First-principles data

HSE06 hybrid DFT run on hexagonal GaInO3 in P63/mmc, no. 194 finished: theoretical band gap = 3.28 eV; vs experiment: GaInO3 (β-Ga2O3 type, C2/m): band gap = 3.3 eV (approximate)
r2SCAN meta-GGA run on Pb7Pd in I4/m, no. 87 finished: density = 11.05 g/cm³, cohesive energy = 3.05 eV/atom, states at Fermi level = 0.445 per eV per atom
r2SCAN meta-GGA run on BaSb in C2/m finished: density = 5.33 g/cm³, energy above competing phases = 55 meV/atom, cohesive energy = 3.47 eV/atom, states at Fermi level = 0.07 per eV per atom
r2SCAN meta-GGA run on Heusler InTiNi2 finished: density = 8.33 g/cm³, energy above competing phases = 22 meV/atom, cohesive energy = 4.47 eV/atom, states at Fermi level = 0.87 per eV per atom
r2SCAN+rVV10 run on HfCu2Tl2O4 in C2/m, no. 12 finished: formation energy = -1.64 eV/atom
GGA-PBE run on Sn4RuMg in I4/mcm, no. 140 finished: shear modulus = 49 GPa, Young's modulus = 121 GPa
r2SCAN+rVV10 run on CoMnO3(OH) in P21 finished: net magnetic moment = 0.00 μB/atom
r2SCAN meta-GGA run on Be3Sc3Ge2Si in P-6m2, no. 187 finished: volume = 15.4 Å³/atom
r2SCAN meta-GGA run on Ta3NaO8 in Ibam, no. 72 finished: formation energy = -3.02 eV/atom
r2SCAN+rVV10 run on tungstic oxide in Pnma, no. 62 finished: volume = 12.2 Å³/atom; vs experiment: WO3 (P21/c): volume = 13.24 Å³/atom (diffraction)
HSE06 hybrid DFT run on AlCaBO4 in I-4, no. 82 finished: theoretical band gap = 7.27 eV
r2SCAN meta-GGA run on disodium selenide in P-62m, no. 189 finished: formation energy = -1.23 eV/atom; vs experiment: Na2Se (Fm-3m): formation enthalpy = -343.2 kJ/mol
r2SCAN meta-GGA run on Co4MgLa in F-43m, no. 216 finished: density = 7.25 g/cm³, energy above competing phases = 147 meV/atom, cohesive energy = 4.00 eV/atom, states at Fermi level = 1.22 per eV per atom
r2SCAN meta-GGA run on spinel CoNi2O4 in Fd-3m, no. 227 finished: theoretical band gap = 0.00 eV
r2SCAN meta-GGA run on LuVO4 in P4/nbm finished: shear modulus = 59 GPa, Young's modulus = 158 GPa
r2SCAN+rVV10 run on thallium cobalt trichloride in P63/mmc, no. 194 finished: density = 5.20 g/cm³, cohesive energy = 3.39 eV/atom
r2SCAN meta-GGA run on Cs2CuO2 in Ibam finished: density = 5.34 g/cm³, energy above competing phases = 167 meV/atom, cohesive energy = 3.19 eV/atom
r2SCAN meta-GGA run on Lu2CaO4 in R-3m, no. 166 finished: net magnetic moment = 0.00 μB/atom
r2SCAN+U run on Mn3Fe2O2F8 in P-421m finished: density = 4.20 g/cm³, energy above competing phases = 38 meV/atom
GGA-PBE run on BaKSb in Pnma, no. 62 finished: theoretical least direct gap = 1.20 eV
r2SCAN meta-GGA run on HfIrPt2 in P4/mmm finished: formation energy = -1.03 eV/atom
r2SCAN+rVV10 run on Na2Pb2Fe5O11 in P1 finished: density = 5.67 g/cm³, energy above competing phases = 163 meV/atom, cohesive energy = 4.71 eV/atom
GGA-PBE run on scandium zirconate in R3, no. 146 finished: net magnetic moment = 0.00 μB/atom
r2SCAN+rVV10 run on ZnPdF6 in R-3 finished: shear modulus = 32 GPa, Young's modulus = 79 GPa
GGA-PBE run on CoNbZr in Fddd, no. 70 finished: shear modulus = 37 GPa, Young's modulus = 102 GPa
r2SCAN+rVV10 run on Rb3VSe4 in Pnma finished: bulk modulus = 19 GPa
r2SCAN meta-GGA run on Nb2Ba3O8 in R-3, no. 148 finished: volume = 17.5 Å³/atom; vs experiment: Nb2Ba3O8 (R-3m): volume = 17.29 Å³/atom (diffraction)
HSE06 hybrid DFT run on TaCuS3 in Pnma, no. 62 finished: theoretical band gap = 1.04 eV; vs experiment: band gap = 1.24 eV (photoluminescence)
HSEsol run on dialuminum triselenide in P31, no. 144 finished: net magnetic moment = 0.00 μB/atom
AFQMC on cohesion (with the RPA's size correction) run on RbKO in F-43m finished: cohesive energy by AFQMC = 2.59 eV per atom, share of the cohesive energy that comes from correlation = 61 %
HSE06 hybrid DFT run on Li9SbAs2 in R-3m, no. 166 finished: theoretical least direct gap = 2.21 eV, density = 2.95 g/cm³, energy above competing phases = 97 meV/atom
r2SCAN meta-GGA run on neodymia in P4/mbm, no. 127 finished: formation energy = -3.31 eV/atom; vs experiment: Nd2O3 (P-3m1): formation enthalpy = -438 kcal/mol, or -3.8 eV/atom